Computed values

Hg2GaTe3I (P1) was studied in r2SCAN+rVV10, where its volume equals 34 Å³ per atom.

LiBeSi2P (P3m1) was studied in r2SCAN, where its volume equals 15 Å³ per atom.

thorium ditelluride (ThTe2) (P4/nmm) was studied in r2SCAN+D4, where its volume equals 32 Å³ per atom.

Sc4CS3 (R-3m) was studied in r2SCAN, where its volume equals 16 Å³ per atom.

Within r2SCAN+rVV10, K4Au2O (I4/mmm) is found to have a volume of 31 Å³ per atom.

Ba2ThMn2Sb4 (C2/m) was studied in r2SCAN, where its volume equals 33 Å³ per atom.

Within HSE06, Hg2AlPSe2 (Cc) is found to have a volume of 26 Å³ per atom.

Within r2SCAN+rVV10, NaNbO2F2 (Cmc21) (nonmagnetic calculation) is found to have a volume of 14 Å³ per atom.

mercurous fluoride (HgF) (I4/mmm) was studied in r2SCAN, where its volume equals 18 Å³ per atom. In experiments on it, the volume is 18.25 Å³/atom (diffraction).

Lu2O2ICl (P4mm) was studied in rev-vdW-DF2, where its volume equals 20 Å³ per atom.

LiScSn2 (P4/mmm) was studied in r2SCAN, where its volume equals 21 Å³ per atom.

Within r2SCAN+rVV10, Y2IrI2 (P63/mmc) is found to have a volume of 31 Å³ per atom.

alpha-cadmium chromate was studied in r2SCAN, where its volume equals 14 Å³ per atom. Measurements on CdCrO4 (Cmcm) find a volume of 14.29 Å³/atom (diffraction).

aluminum monosulfide (AlS) (Pnnm) was studied in r2SCAN+rVV10, where its volume equals 23 Å³ per atom.

BiInO4 (Cmmm) was studied in r2SCAN, where its volume equals 13 Å³ per atom.

K2LiWSb3O12 (P312) was studied in r2SCAN, where its volume equals 15 Å³ per atom.

Within r2SCAN, MgIrSn (F-43m) is found to have a volume of 20 Å³ per atom.

Within r2SCAN+rVV10, CaLaSi4 (I-4m2) is found to have a volume of 21 Å³ per atom.

KAu5P2 (R3m) was studied in r2SCAN, where its volume equals 29 Å³ per atom.

Within r2SCAN, Hf2Zr3Ir3N (Cmcm) is found to have a volume of 17 Å³ per atom.

Within r2SCAN, Pr2Ti2O5S2 (I4/mmm) is found to have a volume of 16 Å³ per atom.

Within HSE06, K2TlPO4 (Imm2) is found to have a volume of 18 Å³ per atom.

ZrSnO4 (Pmmm) was studied in r2SCAN+rVV10, where its volume equals 12 Å³ per atom.

Within r2SCAN+rVV10, FLiBe (Li2BeF4) (Pnma) is found to have a volume of 12 Å³ per atom. Experimentally, Li2BeF4 (R-3) has a volume of 10.82 Å³/atom (diffraction).